SnGeSi₆ (P4̄2m), -1.2% equibiaxial strain in (001) by DFT-r2SCAN → cell length a 5.537 Å, unit-cell parameter c 5.661 Å, crystallographic density Dx 3.443 g/cm³, average nearest-neighbor distance 2.393 Å, minimum first-shell distance around Ge 2.409 Å, maximum first-shell bond length around germanium 2.409 Å
Ga₂AlBSb₄ (P3m1), -2% equibiaxial strain in (0001) by DFT-r2SCAN → strain component in the direction normal to (0001) 0.727 %
Tl₂SrPb₂Se₄ (C2/m) by DFT-r2SCAN → electron band mass 0.39 m_e
Al₅N₂P₃ (R3m), under uniaxial strain of -0.8% in the [112̄0] direction by DFT-HSE06 → calculated band gap Eg 0.5 eV
La2InGa3Al4 (Amm2), -0.8% uniaxial strain along [001] by DFT-r2SCAN (remark: without LO-TO splitting) → ω_max(Γ) 288 1/cm
MgCd₂Hg₂Se₅ (I4̄m2) by MACE-MPA-0 (machine-learned potential) → V/N 30 Å³ per atom
HgGa4Sb4Te (R3m) by PET-OMat-S (machine-learned potential) → V/N 31 Å³ per atom
NiS2 (Pnnm) by OFR2 → V/N 15 Å³ per atom [measured: NiS2 (Pa-3): volume 15.24 Å³/atom (135 K, diffraction)]
Hf₂AgIn (P4/mmm) by DFT-HSE06 → minimum optical phonon frequency ω_min at the Γ point (imaginary modes negative) 77.96 1/cm
potassium silanide (P2₁/m) by DFT-r2SCAN (remark: without LO-TO splitting) → ω_max(Γ) 1948 1/cm
LaPdMnGe₂ (I4̄m2), at a pressure of 10 GPa by MACE-MPA-0 (machine-learned potential) (remark: without LO-TO splitting) → ω_max(Γ) 235 1/cm
Mg₂Ge₂PBi₃ (C2) by SOGGA → V/N 30 Å³ per atom